Calculated properties

According to PET-MAD-S 1.6 (machine-learned potential), orthorhombic NbTa5Mo6 (space group #71) (at a pressure of 6 GPa) has a volume per atom of 16.2 Å^3/atom.

According to HSE06, rutile hafnium oxide (space group #136) has a theoretical smallest direct gap of 5.632 eV. Experimentally, HfO2 (monoclinic, P21/c) has a smallest direct gap of 5.61 eV (powder, 300 K, diffuse reflectance).

According to LDA, rhombohedral CsSrCaO6Br (space group #146) has an average electron effective mass of 0.71 m0.

At the rVV10 level, orthorhombic CFN (space group #44) (remark: doubtful) shows a hole effective mass (harmonic mean over directions) of 3.729 m0.

At the r²SCAN level, monoclinic K2PbSnGeS4 (space group #8) (constrained to the K2PbSnGeSe4 lattice) shows a mean distance to the closest neighbouring atom of 2.708 Å and a mean first-shell distance at the S site of 2.876 Å.

According to r²SCAN, tetragonal ScPd6Sb (space group #123) (+2.4% equibiaxial strain in (100), other strain components zero) has a theoretical VBM–CBM gap of 0.00 eV.

According to PET-OMAD-S+D3(BJ) (machine-learned potential), rhombohedral Sb2S2Se (space group #160) has a Voigt–Reuss–Hill shear modulus of 22.24 GPa, a VRH-averaged elastic modulus E of 57.66 GPa, a c11 of 84.47 GPa, a c12 of 30.33 GPa, a c13 of 35.25 GPa and a c33 of 58.47 GPa.

According to r2SCAN+D3(BJ), 6R-TaSe2 (space group R3m) (-0.5% uniaxial strain along [11-20]) has an a of 3.465 Å, a c lattice constant of 37.89 Å, a density of 8.596 g/cm³, a mean distance to the closest neighbouring atom of 2.587 Å, a shortest Ta–X distance (X in the first shell) of 2.584 Å and a maximum distance from Ta to its first-shell neighbors of 2.596 Å. When unstrained TaSe2 (6R, R3m) is measured, a = 3.456 Å. When unstrained TaSe2 (α) is measured, the density is 8.6 g/cm³.